Compound & Symmetry & Case & Theory & Remark & Result & lab value \\
\hline
Nb-Mo compound Nb$_{6}$Mo & C2/m & (100) face, thickness t = 15.3 Å & SOGGA & - & density of states N(E) averaged over approximately E$_{F}$ ± 0.2 eV 1.167 states/eV per atom & - \\
titanium palladium silicide TiPdSi & Pnma & (110) face, thickness t = 4.8 Å & r²SCAN & - & work function φ 4.51 eV & - \\
CrB-type LaGa & Cmcm & (100) surface, 8.9 Å film & r²SCAN & - & γ$_{surf}$ 1.07 J m-2 & - \\
scandium indium nitride ScInN$_{2}$ & P3m1 & Y$_{Sc}$ (site 2 of 2), substituted fraction x = 1/8 & r²SCAN & - & cell length a 3.579 Å; length of lattice vector c 10.90 Å; mean distance between the dopant and its 4 nearest neighbours 2.224 Å; volumetric strain based on volume per atom 1.698 % & - \\
zirconium nickel silicide Zr$_{3}$Ni$_{4}$Si$_{4}$ & Immm & Hf$_{Zr}$ (12-fold site), substituted fraction x = 1/9 & rVV10 & - & density of states N(E) averaged over approximately E$_{F}$ ± 0.4 eV 0.414 states/eV per atom & - \\
Co-Cu compound Co$_{7}$Cu & R$\bar{3}$m & - & TM & - & density of states N(E) averaged over approximately E$_{F}$ ± 0.4 eV 0.937 states/eV per atom; near-E$_{F}$ spin polarization -68.04 %; largest atomic spin magnetic moment 1.765 μB & - \\
Cu$_{4}$I$_{3}$Cl & P$\bar{4}$3m & v$_{Cl}^{0}$, 32-atom supercell, referenced to the pure elements & GGA-PBEsol & - & formation energy E$_{f}$ 2.48 eV & - \\
Hf$_{4}$ZrC$_{2}$N$_{3}$(100) surface & C2/m & thickness t = 4.7 Å & HSE12 & - & computed energy gap 0.00 eV & - \\
Cd5ZnS4Se2 & Pmm2 & neutral Cd vacancy (next to 3 S and 1 Se), 24-atom cell & HSE & doubtful: the moment doesn't fit the electron count, so bands are partly filled on this k-mesh & computed largest eigenvalue gap in the neighborhood of the Fermi level 1.679 eV; computed ε(lowest unoccupied) − ε(highest occupied) 0.000 eV; total magnetic moment per cell 1.5 μB; largest atomic spin magnetic moment 0.364 μB & - \\
tin germanide SnGe$_{9}$ & I$\bar{4}$m2 & - & r2SCAN-L & - & density of states N(E) averaged over approximately E$_{F}$ ± 0.4 eV 0.039 states/eV per atom & - \\
BaPbCu4O4 & I-4m2 & - & HSE & - & heat of formation -1.05 eV/atom & - \\
tetragonal indium monotelluride & I4/mcm & Sn$_{In}$ (4-fold site), substituted fraction x = 1/16 & r²SCAN & - & cell length a 8.549 Å; length of lattice vector c 7.261 Å; mean distance between the dopant and its 4 nearest neighbours 2.952 Å; volumetric strain based on volume per atom -0.152 % & - \\
tin silicide SnSi & P2$_{1}$ & - & BEEF-vdW & - & median of the energy distribution of optical transitions 2.124 eV & - \\
titanium mononitride & P$\bar{6}$2m & - & MS0 & - & V/N 10.6 Å³/atom & TiN (Fm-3m): volume 9.49 Å³/atom (diffraction) \\
Sc-Pt-Pd compound Sc$_{2}$PtPd & P4/mmm & - & r²SCAN & - & cell length a 4.628 Å; length of lattice vector c 3.317 Å & - \\
tantalum tin platinum sulfide TaSnPtS$_{6}$ & - & isolated sheet & r²SCAN & doubtful & work function φ 5.27 eV & - \\
BeHg6Te7 & R3 & neutral Be interstitial, 28-atom cell & HSE & - & computed largest eigenvalue gap in the neighborhood of the Fermi level 0.383 eV; computed ε(lowest unoccupied) − ε(highest occupied) 0.383 eV & - \\
Nb-Pd compound NbPd$_{2}$ & - & (010)-oriented film, about 10 Å thick, with silver in place of the outermost palladium & HSE12 & - & computed energy gap 0.00 eV & - \\
lead monoxide & P4/nmm & - & r2SCAN+D3(BJ) & - & V/N 20.1 Å³/atom & volume 19.65 Å³/atom (30 K, diffraction) \\
Co-Al compound Co$_{5}$Al & P$\bar{6}$2m & (10$\bar{1}$0) face, thickness t = 7.4 Å & SevenNet-0 (machine-learned potential) & - & γ$_{surf}$ 2.33 J m-2 & - \\
Ga$_{5}$SbAs$_{2}$Se$_{3}$ & Pmm2 & - & HSE & - & computed energy gap 0.98 eV & - \\
Ca-Pd-Au-Ga compound CaPdAuGa$_{2}$ & P4/nmm & (100) face, thickness t = 8.4 Å & r2SCAN+rVV10 & - & γ$_{surf}$ 1.26 J m-2 & - \\
Co3CuAl4 & P4/mmm & Ga substituting for Al (13-fold site), 1 in 16 & r²SCAN & - & ΔE$_{sub}$ 0.64 eV & - \\
manganese aluminum & Pm$\bar{3}$m & Co$_{Al}$, substituted fraction x = 1/16 & r²SCAN & - & ΔE$_{sub}$ -0.14 eV & - \\